Within r2SCAN+rVV10, tetragonal Sr2LaInO in No. 123 is found to have a cell volume per atom of 26.9 A^3/atom. tetragonal SrIrSn3 in No. 107 was studied in DFT-r2SCAN, where its cell volume per atom equals 25.8 A^3/atom. Within DFT-r2SCAN, rhombohedral Mg12RhZn6 in No. 148 is found to have a cell volume per atom of 18.6 A^3/atom. When C12H8O3S (P-1) is measured, the volume is 10.34 Å³/atom (150 K, diffraction). Within r2SCAN+rVV10, C12H8O3S in P-1 is found to have a cell volume per atom of 9.8 A^3/atom. hexagonal LiAuAl in No. 194 was studied in DFT-r2SCAN, where its cell volume per atom equals 15.7 A^3/atom. Experiment gives NdCo2B2 (P-1) a volume of 12.69 Å³/atom (300 K, diffraction). tetragonal NdCo2B2 in No. 139 was studied in DFT-r2SCAN, where its cell volume per atom equals 12.6 A^3/atom. monoclinic Na4I3Br in No. 13 was studied in r2SCAN+rVV10, where its cell volume per atom equals 31.0 A^3/atom. Within DFT-r2SCAN, cubic Cs4PbU3O12 in No. 229 is found to have a cell volume per atom of 17.7 A^3/atom. Within DFT-r2SCAN, YAu3Al7 in R-3c is found to have a cell volume per atom of 17.9 A^3/atom. trigonal Fr2OsF6 in No. 164 was studied in DFT-r2SCAN, where its cell volume per atom equals 20.0 A^3/atom. Within DFT-r2SCAN, Cu13Ge2 in P-1 is found to have a cell volume per atom of 12.0 A^3/atom. Within DFT-r2SCAN, orthorhombic Ca6Mg5Zn in No. 65 is found to have a cell volume per atom of 30.1 A^3/atom.